trigonal CaSb2O6 (calcium metaantimonate) (P321) by GW (G₀W₀@r2SCAN) -> computed band gap 4.46 eV [experiment: CaSb2O6 (layered structure, P-31m): band gap = 3.6 eV]
cubic PdAgCd2 (Fm-3m) by PBEsol -> computed band gap 0.00 eV
BiSbTe (P3m1) by r2SCAN+rVV10 -> computed band gap 0.00 eV
Li2Te (Pn-3m) by r2SCAN -> computed band gap 3.07 eV
ZnIn2Te4 (I-4) by DD-RSH-CAM with spin-orbit coupling -> computed band gap 1.67 eV [experiment: band gap = 1.4 eV (roughly, a direct gap, at an unstated temperature, by optical absorption)]
tetragonal Ag2CdI4 (silver cadmium iodide) (I-4) by HSE06 -> computed band gap 2.88 eV
rhombohedral ReAl3B8 (R-3m) by r2SCAN -> computed band gap 0.00 eV
GaGeSe (P-3m1) by HSE06 with spin-orbit coupling -> computed band gap 0.65 eV
monoclinic KSbS2 (C2/c) by HSE06 -> computed band gap 2.30 eV [experiment: band gap = 1.67 eV (polycrystal, 300 K, database entry flagged as not calculated)]
hexagonal Pm3AgSnS7 (P63) by HSE06 (remark: 4f levels left out) -> computed band gap 2.89 eV
monoclinic Cs2VO3F (Cm) by HSE06 -> computed band gap 5.28 eV
hexagonal ZrCu2Be3 (P6/mmm) by r2SCAN -> computed band gap 0.00 eV
cubic Sr3WO4F4 (P-43m) by an optimally tuned hybrid with spin-orbit coupling -> computed band gap 8.46 eV
tetragonal CuTaTe5 (I-4) by HSE06 -> computed band gap 0.58 eV
rhombohedral KBr3 (potassium tribromide) (R-3m) by G0W0 with spin-orbit coupling -> computed band gap 4.02 eV
Li2BaSrF6 (Fm-3m) by DD-r2SCANH with spin-orbit coupling -> computed band gap 12.00 eV
tetragonal NaCdP (P4/nmm) by HSE06 -> computed band gap 0.92 eV
orthorhombic Cu2ZnGa (Pmmn) by r2SCAN -> computed band gap 0.00 eV
cubic Cs2RbTlF6 (Fm-3m) by HSE06 -> computed band gap 5.75 eV
scheelite-type lead molybdate by HSE06 -> computed band gap 3.99 eV
Rb2AgNbSe4 (Fddd) by HSE06 -> computed band gap 2.61 eV
PbI (P-3m1) by rev-vdW-DF2 -> computed band gap 0.00 eV
trigonal Na2HoIn3 (P-3m1) by r2SCAN (remark: 4f levels left out) -> computed band gap 0.00 eV
monoclinic TlGeBr2Cl (Cm) by HSE06 -> computed band gap 1.37 eV